First-principles data

In the lab, SrFBr (P4/nmm) shows a refractive index of 1.711 (powder, at 589 nm, along c, grain immersion in white light).
Q: What does DFT-PBEsol give for matlockite-type SrFBr (P4/nmm)?
A: The lowest optical phonon at the zone centre (negative if imaginary) is 90.93 cm⁻¹, the mean electronic relative permittivity is 3.329, the long-wavelength refractive index (mean over directions) is 1.825 and the birefringence (extraordinary less ordinary index) is -0.041.

Experiment gives GeO2 (P42/mnm) an electronic permittivity of 4.1 (in the basal plane). Experiment gives GeO2 (amorphous) a refractive index of 1.6 (glass).
Task: estimate the DFT-PBE result for germanium dioxide (No. 20).
Answer: lowest optical phonon at the zone centre (negative if imaginary) -68.13 cm⁻¹, mean electronic relative permittivity 2.765 and long-wavelength refractive index (mean over directions) 1.663

Q: What does PET-OMAD-S (machine-learned potential) give for a sheet of MoTe2?
A: The lowest optical phonon at the zone centre (negative if imaginary) is 116.8 cm⁻¹.

Q: What does DFT (LDA) give for ordered Sn0.5Ge0.5 (No. 186)?
A: The lowest optical phonon at the zone centre (negative if imaginary) is 35.17 cm⁻¹.

Task: estimate the DFT-PBE result for Ga5AlP6 (No. 156) ((0001) biaxial strain, ε = -0.5%).
Answer: lowest optical phonon at the zone centre (negative if imaginary) 48.98 cm⁻¹ and mean electronic relative permittivity 9.934

Q: What does SevenNet-l3i5 (machine-learned potential) give for CoNi3W8 (No. 221)?
A: The lowest optical phonon at the zone centre (negative if imaginary) is 54.45 cm⁻¹.

Q: What does SevenNet-l3i5 (machine-learned potential) give for δ-titanium nitride (-1% uniaxial strain parallel to [001])?
A: The lowest optical phonon at the zone centre (negative if imaginary) is 480.6 cm⁻¹.

Task: estimate the DFT (r2SCAN) result for Heusler Rh2CuSn (Fm-3m) (+3.6% biaxial strain in the (001) plane).
Answer: lowest optical phonon at the zone centre (negative if imaginary) 144.1 cm⁻¹

Q: What does PET-OMAD-S+D3(BJ) (machine-learned potential) give for Sn4S3Se5 (Cm)?
A: The lowest optical phonon at the zone centre (negative if imaginary) is 38.66 cm⁻¹.

Task: estimate the SevenNet-l3i5 (machine-learned potential) result for Nb7WCN5 (No. 38).
Answer: lowest optical phonon at the zone centre (negative if imaginary) 74.74 cm⁻¹

Task: estimate the PET-OMAD-S (machine-learned potential) result for ZnTaSb2 (No. 160).
Answer: lowest optical phonon at the zone centre (negative if imaginary) 13.94 cm⁻¹

Q: What does DFT (LDA) give for AlBN2 (No. 160)?
A: The lowest optical phonon at the zone centre (negative if imaginary) is 312.0 cm⁻¹.